First-principles data

DFT-PBEsol predicts that SnAg8 (space group I4/mmm, no. 139) has a lowest q = 0 optical phonon frequency ν_opt (minus sign if imaginary) of 83.96 1/cm.

DFT (LDA) predicts that Ni2Ca2O5 (space group P4/mmm, no. 123) has a heat of formation of -2.06 eV/atom.

DFT-PBEsol predicts that Ta5Sb (space group P-62m, no. 189) has a heat of formation of 0.17 eV/atom.

r²SCAN-L predicts that AlGa2Sb3 (space group F222, no. 22) has a density of states within about 0.2 eV of the Fermi energy of 0.360 states/eV per atom.

r²SCAN+rVV10 predicts that ordered Al0.25Ga0.75SnTe (space group Pm, no. 6) has an average volume per atom of 32.2 Å³/atom.

DFT-HSE06 gives Bi2FeRhO8 (space group Cmmm, no. 65) a total magnetic moment per atom of 0.42 μ_B/atom.

PET-OMat-S (machine-learned potential) predicts that Mg2SiO4 (space group Fd-3m, no. 227) has an average volume per atom of 9.7 Å³/atom. Experiment gives Mg2SiO4 (Fd-3m) a volume of 9.36 Å³/atom (diffraction).

DFT-r2SCAN gives ordered Sc0.2Al0.8N (space group Immm, no. 71) (-1.2% (001) biaxial strain) a photon energy at which the absorption coefficient reaches 10 μm⁻¹ of 4.450 eV, an optical reflectance for 589 nm light of 17.73 %, a n at 589 nm of 2.454, a k at 589 nm of 0.000, a n at 193 nm of 2.668 and a k at 193 nm of 0.717. When Sc0.2Al0.8N (wurtzite, P63mc) is measured, the refractive index is 2.124 (film, at 1550 nm, in the basal plane, prism coupling).

DFT-PBEsol predicts that ordered PuAs0.75P0.25 (space group Pm-3m, no. 221) (+0.5% (001) biaxial strain) has an average volume per atom of 23.6 Å³/atom.

PBEsol+DMFT gives K2NiF4-type VSr2O4 a long-time d-shell moment in the paramagnet (maximum over sites) of 0.699 μ_B, a highest instantaneous on-site magnetic moment of the d electrons of 1.575 μ_B and a mass enhancement m*/m of 2.163.

DFT-PBEsol predicts that CuAl2PTe2 (space group I-4m2) has an average volume per atom of 24.6 Å³/atom.

DFT-PBEsol gives SrVS3 (space group Pm-3m) (on the lattice of SrSiS3) an elastic stiffness c44 of 35.12 GPa, a maximum spin magnetic moment on a single atom of 0.121 μ_B and a Poisson's ratio (Hill) of 0.356.

MS-B86bl gives Zr2SnSrO6 (space group R3, no. 146) (at a pressure of 8 GPa) a m_e* of 0.71 m_e.

DFT-HSE06 gives ZrMgTe2 (space group P6_3/mmc, no. 194) (at a pressure of 1 GPa) an a of 4.017 Å, a length of lattice vector c of 14.06 Å, a crystallographic density D_x of 6.265 g/cm^3, an average nearest-neighbor distance of 2.900 Å, a shortest bond length from Zr to its first coordination sphere of 2.930 Å and a distance from Zr to its farthest first-shell neighbor of 2.930 Å.

r²SCAN+D3(BJ) gives C6H21GaN3P (space group Cc, no. 9) an average volume per atom of 8.6 Å³/atom.

DFT-HSE06 gives SnFeLaBaO6 (space group Pc, no. 7) (lattice fixed to that of SrLaFeSnO6) an average nearest-neighbor distance of 2.109 Å and an average distance from the Ba site to its 8 nearest neighbors of 2.752 Å.

DFT-r2SCAN predicts that InHg2AgSc4 (space group R-3m, no. 166) has an average volume per atom of 21.4 Å³/atom.

DFT-PBEsol gives ordered Ba1.5Sr0.5GeO3 (space group P-3m1, no. 164) (+1% (10-10) biaxial strain) a directional harmonic mean hole mass ⟨1/m_h*⟩⁻¹ of 0.968 m_e, a strain energy E_s of 0.888 meV atom⁻¹ and a ⟨σ_∥⟩ (tension positive) of 0.860 GPa.

DFT-r2SCAN predicts that BiAuRb2 (space group Cmcm, no. 63) has a lowest q = 0 optical phonon frequency ν_opt (minus sign if imaginary) of 24.81 1/cm.

optB88-vdW gives Cu6Sn (space group R-3m) (remark: doubtful: it includes the strain energy of another functional's geometry) a heat of formation of 0.07 eV/atom.

SevenNet-l3i5 (machine-learned potential) gives MnS (space group R-3m) an average volume per atom of 16.8 Å³/atom. Experiment gives MnS (F-43m) a volume of 21.95 Å³/atom (diffraction).

DFT-r2SCAN gives Zr8Y (space group P6/mmm, no. 191) a density of states within about 0.2 eV of the Fermi energy of 0.656 states/eV per atom.

DFT-r2SCAN gives Rh3Ti (space group Pm-3m, no. 221) (+3.6% (110) biaxial strain) a crystallographic density D_x of 10.06 g/cm^3, an average nearest-neighbor distance of 2.651 Å, a shortest bond length from Ti to its first coordination sphere of 2.651 Å, a distance from Ti to its farthest first-shell neighbor of 2.802 Å and a lattice strain perpendicular to the (110) planes of -1.999 %. In experiments on unstrained Rh3Ti (Pm-3m), the density is 10.51 g/cm³.

DFT-r2SCAN predicts that TaMoCo5Pt (space group P4/mmm) has an average volume per atom of 12.2 Å³/atom.